DFT results

PET-OMat-S (machine-learned potential) gives Mo1 Ni2 Si4 Zr1 in P4mm, No. 99 a lowest zone-centre optic mode frequency (negative when imaginary) of 132.3 cm-1.
r²SCAN gives Nb1 O2 in C2/m, No. 12 a ρ of 5.108 g/cm3, a mean nearest-neighbour distance of 1.928 Å, a lattice parameter a of 13.19 Å, a length of lattice vector b of 3.869 Å, a c-axis length of 6.840 Å and a β (conventional cell) of 111.5 deg. When Nb1 O2 (I41/a) is measured, the density is 5.9 g/cm³ (single crystal, 293 K).
GGA-PBEsol predicts that C2 Fe1 Sc1 in Amm2, No. 38 ((001) biaxial strain, ε∥ = +1.6%, ε⊥ = 0) has a M_orb for the most magnetic atomic species of 0.028 μ_B, a strain energy per atom of 6.458 meV atom⁻¹ and an average in-plane stress (tensile positive) of 6.239 GPa.
HISS predicts that ordered Sn2CTe0.5Se0.5 in P-6m2, No. 187 (external pressure of 6 GPa) (remark: doubtful) has a mean density of states in a window of roughly ±0.2 eV centred on EF of 0.256 states/eV per atom.
r²SCAN gives Al3 Cu12 Ti1 in Fmm2, No. 42 (uniaxial strain ε = -0.5% along [100]) a mean density of states in a window of roughly ±0.4 eV centred on EF of 0.292 states/eV per atom, a strain energy per atom of 0.259 meV atom⁻¹ and a longitudinal stress in uniaxial tension (+) or compression (−) of -1.204 GPa.
vdW-DF2 gives Ba3 Ga3 O14 Sb1 Si2 in P321, No. 150 a calculated band gap of 3.53 eV.
r²SCAN predicts that Cr2 Cu3 Ge1 in P63/mmc, No. 194 (remark: not the ground state) has a ΔHf of 0.07 eV atom⁻¹.
PBEsol+DMFT predicts that Co1 Ge1 Mo1 in Pnma, No. 62 (external pressure of 4 GPa) has a largest persistent d-electron local moment in the paramagnet of 0.233 μ_B, a highest instantaneous on-site magnetic moment of the d electrons of 1.791 μ_B and a quasiparticle mass renormalization of 1.329.
SCAN+rVV10 gives Ga1 Mg1 Pt1 in P-6m2, No. 187 a volume per atom of 15.7 Å3/atom.
GGA-PBEsol gives trigonal K3ErV2O8 a calculated band gap of 0.62 eV.
MACE-MPA-0 (machine-learned potential) predicts that S3 Si1 Sr1 in Pm-3m, No. 221 has a polycrystalline longitudinal elastic wave velocity vl of 5.779 km/s, a polycrystalline transverse sound velocity of 3.180 km/s and a Debye temperature ΘD from the average sound velocity of 386.0 K.
r²SCAN predicts that Mg3 S4 Se2 Zn3 in P3m1, No. 156 (uniaxial strain ε = +2% along [1-100]) has a calculated band gap of 2.49 eV.
LDA gives a 2D form of ordered In0.75Ga0.25Te (uniaxial Δa/a0 = -0.75%, with a the shortest lattice vector) a calculated direct band gap of 1.320 eV.
GGA-PBEsol gives Co1 Pd1 Si2 Zr2 in C2/m, No. 12 a mean density of states in a window of roughly ±0.2 eV centred on EF of 0.532 states/eV per atom, a modulus of rigidity (Hill average) of 104.7 GPa, a VRH Young's modulus of 263.5 GPa, a polycrystalline Poisson's ratio ν (Hill average) of 0.259, a polycrystalline longitudinal elastic wave velocity vl of 6.627 km/s and a polycrystalline transverse sound velocity of 3.782 km/s.
WC predicts that Fe1 P2 Ru1 Sr1 in I-4m2, No. 119 has a ΔHf of -0.89 eV atom⁻¹.
LC-ωPBE+SOC gives Pb4 Se2 Sn1 Te3 in I4mm, No. 107 a calculated band gap of 2.38 eV.
GGA-PBEsol gives Ca1 Cr1 Rh2 in P4/mmm, No. 123 (external pressure of 12 GPa) a mean density of states in a window of roughly ±0.2 eV centred on EF of 0.769 states/eV per atom, an average electron speed at the Fermi level of 3.371 10⁵ m/s, a spin polarization around the Fermi energy of 22.43 %, a highest spin magnetic moment among all atomic sites of 1.680 μ_B, a magnetocrystalline anisotropy energy (MAE, easy axis positive) of 0.047 meV atom⁻¹ and a volumetric magnetocrystalline anisotropy Kmc (positive for easy axis, negative for easy plane) of 0.511 MJ/m³.
r2SCAN+D3(BJ) gives Pt1 S1 Se3 Zr1 in Cm, No. 8 an absorption edge at α = 10 μm⁻¹ of 1.355 eV, a R at 589 nm of 39.69 %, a real part of the complex refractive index at 589 nm of 3.465, an absorption index k at 589 nm of 1.745, a real part of the complex refractive index at 193 nm of 1.706 and an absorption index k at 193 nm of 1.831.
r2SCAN+rVV10 gives Ag1 Br1 O1 Pb1 in P4/nmm, No. 129 (external pressure of 4 GPa) a dilatation ΔV/V of -14.71 %.
MACE-MPA-0 (machine-learned potential) predicts that karrooite (MgTi2O5) in Cmcm has a ΔHf of -3.16 eV atom⁻¹. In the lab, MgTi2O5 (Cmcm) shows a formation enthalpy of -2509 kJ/mol (298 K, NIST-JANAF thermochemical tables).
SevenNet-l3i5 (machine-learned potential) predicts that BaSrMgGa2Bi4 in Cm (remark: without LO-TO splitting) has an ω_max(Γ) of 173 cm-1.
SevenNet-l3i5 (machine-learned potential) gives Ag1 Cu1 Mg1 Zn6 in Cm, No. 8 (under biaxial strain of -0.75% in the (010) plane) a strain energy per atom of 0.328 meV atom⁻¹ and an average in-plane stress (tensile positive) of -0.472 GPa.
GGA-PBEsol gives Ga4TaNb3O16 in C2 (-1.2% uniaxial strain along [001]) a volume per atom of 10.5 Å3/atom.
LDA predicts that C6 Co1 Cs2 K1 N6 in Fm-3m, No. 225 has a calculated direct band gap of 4.338 eV.
LDA gives Ag2 Cu2 Ni3 in C2/m, No. 12 (at the lattice parameters of Pd3Ag2Cu2) a magnetization M of 0.00 μB/atom.
PET-OMAD-S (machine-learned potential) predicts that Al2 In5 N3 Sb4 in R3m, No. 160 has a volume per atom of 23.8 Å3/atom.
HSE predicts that Pt1 S1 Sb1 in P213, No. 198 has a mean density of states in a window of roughly ±0.4 eV centred on EF of 0.338 states/eV per atom.
rev-vdW-DF2 predicts that Ag1 Ga1 P2 Se6 in P-31c, No. 163 ((0001) biaxial strain, ε∥ = +1%, ε⊥ = 0) has an average electron effective mass of 0.16 m0.
DD-r2SCANH gives Ca2PbCl6 in P-31m (P-31m order with 33% unlike pairs) a calculated band gap of 5.91 eV.
HSE06+D3 gives N in P63/mmc, No. 194 (external pressure of 1 GPa) an absorption edge at α = 10 μm⁻¹ of 9.920 eV, a R at 589 nm of 2.638 %, a real part of the complex refractive index at 589 nm of 1.388, an absorption index k at 589 nm of 0.000, a real part of the complex refractive index at 193 nm of 1.470 and an absorption index k at 193 nm of 0.000. When N2 (solid) at ambient pressure is measured, the refractive index is 1.22 (4 K).
GGA-PBEsol gives Fe1 Pt1 Ta1 Ti1 in F-43m, No. 216 a magnetization M of 0.30 μB/atom.
HSE gives CuAu-ordered CuInS2 in P-4m2 (+1% uniaxial strain along [110]) an absorption edge at α = 10 μm⁻¹ of 2.875 eV, a R at 589 nm of 20.07 %, a real part of the complex refractive index at 589 nm of 2.610, an absorption index k at 589 nm of 0.169, a real part of the complex refractive index at 193 nm of 2.424 and an absorption index k at 193 nm of 1.420. As measured, unstrained CuInS2 (chalcopyrite, I-42d) has a refractive index of 2.6.